Computed values

Compound & Space group & System & Theory & Remark & Result & experiment \\
\hline
PdAg3N & Pm-3m & - & DFT-HSE06 & - & ν_H 0.335; longitudinal wave speed c_L in a polycrystal 4.200 km s⁻¹; shear sound speed (polycrystalline) 2.091 km s⁻¹; Debye temperature from elastic wave velocities 280.8 K & - \\
CdHgZnSe3 & Imm2, No. 44 & - & DFT-r2SCAN & - & atomic volume 26.9 A^3/atom & - \\
Zr4SiC2S & P-6m2 & - & PET-OMat-S (machine-learned potential) & - & atomic volume 15.9 A^3/atom & - \\
Ru2Ni2GeSi & P4mm, No. 99 & - & DFT-PBEsol & - & atomic volume 12.4 A^3/atom & - \\
ScHfCu4 & P4/mmm & - & DFT-PBEsol & - & N(E) within ~0.2 eV of E_F 0.432 states/eV per atom; Voigt–Reuss–Hill shear modulus 48.21 GPa; polycrystalline Young's modulus (Hill) 128.9 GPa; elastic stiffness coefficient c11 152.6 GPa; elastic stiffness coefficient c12 125.8 GPa; elastic stiffness coefficient c13 105.2 GPa & - \\
MnGaGe & P4/nmm, No. 129 & strained +1.5% in shear between [110] and [001] & PET-OMat-S (machine-learned potential) & without LO-TO splitting & maximum zone-center phonon frequency (no LO-TO splitting) 261 1/cm & - \\
Be3ZnSe4 & P-43m, No. 215 & - & DFT-r2SCAN & - & atomic volume 18.5 A^3/atom & - \\
PtZnC4N4 & P42/mcm, No. 132 & - & r2SCAN+D3(BJ) & - & atomic volume 19.0 A^3/atom & - \\
Zr3Rh2AuAl3 & P-62m, No. 189 & - & DFT-PBEsol & - & Voigt–Reuss–Hill shear modulus 61.05 GPa; polycrystalline Young's modulus (Hill) 161.9 GPa; elastic stiffness coefficient c11 246.4 GPa; elastic stiffness coefficient c12 97.51 GPa; elastic stiffness coefficient c13 136.1 GPa; elastic stiffness coefficient c33 170.6 GPa & - \\
MgInAlO4 & R3m & - & vdW-DF-cx & - & atomic volume 11.5 A^3/atom & - \\
Ge2Sn & I-4m2, No. 119 & - & DFT-PBEsol & - & atomic volume 26.7 A^3/atom & - \\
costibite cobalt antimony sulfide & Pmn21, No. 31 & - & DFT-r2SCAN & - & N(E) within ~0.2 eV of E_F 0.069 states/eV per atom & - \\
AlB3N4 & P-4m2, No. 115 & under uniaxial strain of +3% in the [110] direction & DFT-r2SCAN & without LO-TO splitting & maximum zone-center phonon frequency (no LO-TO splitting) 1164 1/cm & - \\
MgZn2S2Te & Imm2, No. 44 & ε = -2.4% along [100], all other strain components zero & DFT-HSE06 & - & theoretical lowest direct bandgap 2.199 eV & - \\
TiSn2Se6 & C2/m, No. 12 & - & r2SCAN+rVV10 & - & theoretical electronic band gap 0.00 eV & - \\
Cd2SeTe & P-4m2, No. 115 & under uniaxial strain of -2.25% in the [001] direction & Stillinger-Weber (force field) & - & atomic volume 30.5 A^3/atom & - \\
In2Al2AsSb3 & P-4m2, No. 115 & - & HSEsol & - & theoretical lowest direct bandgap 1.024 eV & - \\
Sc7AlN8 & Cmmm & - & DFT-PBEsol & without LO-TO splitting & maximum zone-center phonon frequency (no LO-TO splitting) 661 1/cm & - \\
Sr4SbBr5 & C2/m, No. 12 & - & DFT (LDA) & doubtful: it includes the strain energy of another functional's geometry & enthalpy of formation -2.09 eV atom⁻¹ & - \\
Mg6AlGa & P4/mmm & - & DFT-PBEsol & - & N(E) within ~0.2 eV of E_F 0.423 states/eV per atom & - \\
RbCdClBr2 & P21/m, No. 11 & - & r2SCAN+D3(BJ)-ATM & - & static k value 7.6 & - \\
GaSc3N4 & R-3m, No. 166 & - & DFT-PBEsol & - & atomic volume 10.7 A^3/atom & - \\
AlB2As3 & I-4m2, No. 119 & - & DFT-r2SCAN & - & atomic volume 16.5 A^3/atom & - \\
Cs2NaTa3O9 & P-3m1, No. 164 & - & r2SCAN+D3(BJ)-ATM & - & theoretical electronic band gap 2.45 eV & - \\
PNO & P32 & - & PBEsol+D3 & - & atomic volume 10.9 A^3/atom & - \\
α-magnesium sulfate & - & - & DFT-PBEsol & without LO-TO splitting & maximum zone-center phonon frequency (no LO-TO splitting) 1251 1/cm & MgSO4 (Pnma): highest zone-centre phonon = 1256 cm⁻¹ (powder, Raman spectroscopy) \\
AgAl3As2Se2 & P-4m2, No. 115 & - & DFT (LDA) & - & Debye temperature from elastic wave velocities 288.0 K & - \\
Mg5Se2Te3 & I-4m2, No. 119 & - & r2SCAN+D4 & - & atomic volume 30.3 A^3/atom & - \\
CsBiS2 & R3m, No. 160 & - & optB88-vdW & - & theoretical lowest direct bandgap 1.547 eV & CsBiS2 (β, CsSbS2 type, P21/c): band gap = 1.43 eV \\
KLiCdO2 & P3m1, No. 156 & - & DFT-r2SCAN & - & static k value 9.5 & - \\
Pb2Sn2SeTe3 & R3m, No. 160 & +1% biaxial strain parallel to (0001) & DFT-HSE06 & doubtful: the cells may differ in a second way, such as a distortion that only some of them made, so their differences needn't come from the stated change & theoretical lowest direct bandgap 0.594 eV & - \\
Rb2CdF2Br2 & I4/mmm, No. 139 & with the lattice vectors of Rb2CdF2Cl2 & B3LYP+SOC & - & theoretical lowest direct bandgap 4.618 eV & - \\